How well do first-principles methods describe Y2CdSe4 (Fd-3m)?

Lattice constant a: calculated: DFT (LDA) 11.48 Å | lab: 11.66 Å (experimental value from ICSD); 11.65 Å (spinel)